formula & symmetry & functional & remark & spin moment of Mn [μB] & measured \\
\hline
FeB-type MnB & Pnma & r2SCANh & - & 2.43 & - \\
LuMnO3 & P63cm & r²SCAN & - & 3.17 & ordered moment = 3.7 μB (hexagonal YMnO3 type, for Mn, neutron diffraction) \\
Mn2SrAs2 & P-3m1 & rev-vdW-DF2 & - & 3.46 & ordered moment = 3.6 μB (trigonal CaAl2Si2-type, for Mn, neutron diffraction) \\
L12 IrMn3 & Pm-3m & rev-vdW-DF2 & - & 2.50 & ordered moment = 2.6 μB (L12 (AuCu3 type), for Mn) \\
sodium manganese trifluoride & Pnma & GGA-PBE & - & 4.15 & - \\
hauerite (manganese disulfide) & Pa-3 & BEEF-vdW & - & 4.20 & ordered moment = 5 μB (pyrite, for Mn) \\
spinel zinc manganite & - & rVV10 & - & 3.08 & - \\
Nb2Mn4O9 & P-3c1 & RPBE & - & 4.06 & ordered moment = 5 μB (trigonal, for Mn, 4.2 K) \\
terbium manganite & Pnma & PBE0 & 4f moments left out & 3.27 & ordered moment = 3.9 μB (single crystal, for Mn, 15 K, neutron diffraction) \\
beta-manganese sulfide & - & BEEF-vdW & - & 4.02 & ordered moment = 5 μB (β, for Mn, 4.7 K) \\
barium manganite & P63mc & r2SCAN+D3 & - & 2.38 & BaMnO3 (hexagonal, P63/mmc): ordered moment = 3 μB (for Mn, 1.8 K) \\
pyrophanite (MnTiO3) & R-3 & LDA & - & 3.66 & ordered moment = 4.55 μB (for Mn, at 4.2 K, by neutron diffraction) \\
orthopyroxene manganese metagermanate & - & rVV10 & - & 4.00 & ordered moment = 4.04 μB (orthopyroxene (enstatite type), for Mn, 4.2 K, second Mn sublattice, neutron diffraction) \\
C14 ScMn2 & P63/mmc & r2SCANh & - & 4.00 & - \\
α-manganese sulfate & - & HSEsol & - & 4.21 & ordered moment = 4.8 μB (for Mn, 4.2 K, neutron powder diffraction) \\
yttrium manganite & P63cm & HSE06+D3 & - & 3.22 & ordered moment = 2.9 μB (hexagonal, for Mn, 30 K, neutron powder diffraction) \\
scacchite (manganese(II) chloride) & - & PBE+D3 & D3 may have made this false & 4.32 & - \\
rutile MnF2 & P42/mnm & PBE0 & - & 4.27 & ordered moment = 5 μB (rutile, for Mn) \\
cubic rubidium manganese fluoride & - & r2SCANh & - & 4.25 & - \\
crednerite (MnCuO2) & - & LAK & - & 3.34 & ordered moment = 3.03 μB (for Mn, roughly, at 4 K, by neutron diffraction, on a powder) \\
manganese(II) bromide & P-3m1 & RPBE & - & 4.47 & ordered moment = 5 μB (CdI2 type, for Mn) \\
hexagonal Mn3Ge & - & B3LYP & - & 4.14 & ordered moment = 2.5 μB (for Mn, roughly, at 100 K, by neutron diffraction, on a powder) \\
SnMn3 & P63/mmc & PBE0 & - & 4.38 & ordered moment = 3 μB (hexagonal, AB-stacked breathing kagome, for Mn, neutron diffraction) \\
MnIrSn & F-43m & r2SCAN+D4 & - & 3.89 & - \\